DFT results

We ran DFT (r2SCAN) on WYBaCsO6 (F-43m) and found that its atomic volume is 15.1 Å^3/atom.
We ran hybrid DFT (HSE06) on PtBaO3 (Pnma) and found that its atomic volume is 15.5 Å^3/atom.
When W3Tl2Te7I6 (P31m) is calculated with r²SCAN+rVV10, the atomic volume is 39.1 Å^3/atom.
We ran DFT (r2SCAN) on Na2PbNiO4 (C2/c) and found that its atomic volume is 11.8 Å^3/atom.
We ran r²SCAN+rVV10 on PbPtSe3 (R-3) and found that its atomic volume is 25.8 Å^3/atom.
When AuAgNa2S2 (C2/m) is calculated with r²SCANh, the atomic volume is 21.6 Å^3/atom.
We ran DFT (r2SCAN) on HgCu2SiSe2S2 (C2) and found that its atomic volume is 20.8 Å^3/atom.
When NiS (P2_13) is calculated with DFT (PBEsol), the atomic volume is 14.5 Å^3/atom. In experiments on NiS (R3m), the volume is 13.96 Å³/atom (diffraction).
When Ba2RuC18H18Cl6 (P-3) is calculated with r²SCAN+rVV10, the atomic volume is 11.2 Å^3/atom.
When Sr2Ba2AsPH2 (P2_1) is calculated with r²SCAN+rVV10, the atomic volume is 27.6 Å^3/atom.
When SiClF3 (R3m) is calculated with r²SCAN+rVV10, the atomic volume is 18.0 Å^3/atom.
When BiSnPt2HfSc (P-4m2) is calculated with DFT (r2SCAN), the atomic volume is 22.0 Å^3/atom.
When InAlO2 (Fd-3m) is calculated with DFT (r2SCAN), the atomic volume is 15.9 Å^3/atom.
We ran DFT (r2SCAN) on TiGeSi (Cmcm) and found that its atomic volume is 15.2 Å^3/atom.
We ran r²SCAN+U on CoNiO2 (R-3m) and found that its atomic volume is 9.4 Å^3/atom.
We ran r²SCAN+U+rVV10 on V3O2F13 (P2_1/m) and found that its atomic volume is 13.5 Å^3/atom.
When VClF2 (C2/m) is calculated with r²SCAN+U+rVV10, the atomic volume is 16.7 Å^3/atom.
When GaCu3Te4 (I-42m) is calculated with r²SCAN+rVV10, the atomic volume is 25.6 Å^3/atom.
We ran DFT (r2SCAN) on Ga2Sr2O5 (Ima2) and found that its atomic volume is 13.2 Å^3/atom.
When TaCaBaN3 (P2_1) is calculated with DFT (r2SCAN), the atomic volume is 18.9 Å^3/atom.
When Au2Pd5O8 (P2_1/c) is calculated with DFT (r2SCAN), the atomic volume is 13.3 Å^3/atom.
We ran DFT (r2SCAN) on Rh2Sb (Fm-3m) and found that its atomic volume is 18.0 Å^3/atom. In experiments on Rh2Sb (Pnma), the volume is 15.89 Å³/atom (diffraction).
We ran DFT (r2SCAN) on BePO2N (Cm) and found that its atomic volume is 10.1 Å^3/atom.
When In3As2P (Cmc2_1) is calculated with r²SCAN+rVV10, the atomic volume is 27.2 Å^3/atom.